Simulation summary

Q: What does HSE06 give for LiScIn4S8 (space group R3m, No. 160)?
A: The computed energy band gap is 1.85 eV.

Task: estimate the HSE06 result for ThNi2Sn2 (space group P4/nmm).
Answer: computed energy band gap 0.00 eV

Task: estimate the HSE06 result for CuPt-ordered Ga2AsP.
Answer: computed energy band gap 1.86 eV
In the lab, Ga2AsP (alloy, F-43m) shows a band gap of 2.0 eV (300 K).

Q: What does r2SCAN give for NbCr2Ni9 (space group P4/mmm, No. 123)?
A: The computed energy band gap is 0.00 eV.

Q: What does HSE06 give for La5AsS5 (space group C2/m, No. 12)?
A: The computed energy band gap is 0.00 eV.

Task: estimate the HSE06 result for Rb6TeO6 (space group R-3, No. 148).
Answer: computed energy band gap 2.81 eV

Q: What does r2SCAN+U+rVV10 give for Mo2NCl7 (space group P-1)?
A: The computed energy band gap is 1.10 eV.

Q: What does HSE06 give for Au4GeP10 (space group R3m, No. 160)?
A: The computed energy band gap is 0.00 eV.

Task: estimate the HSE06 result for SrTbCuSe3 (space group Cmcm) (remark: 4f levels left out).
Answer: computed energy band gap 1.85 eV

Task: estimate the HSE06 result for 1T-titanium(IV) sulfide (space group P-3m1, No. 164).
Answer: computed energy band gap 0.62 eV
Measurements on it find a band gap of 0.2 eV (approximate, degenerate semiconductor).

Task: estimate the HSE06 result for CH5N5O (space group Fdd2, No. 43).
Answer: computed energy band gap 5.16 eV

Q: What does HSE06 give for Ca2PbSnTe4 (space group I4/mmm)?
A: The computed energy band gap is 0.72 eV.